How well do first-principles methods describe KAlF4 (P21/m)?

Volume: calculated: r2SCAN+rVV10 13.33 Å³/atom; r²SCAN 13.61 Å³/atom | lab: 13.58 Å³/atom (diffraction)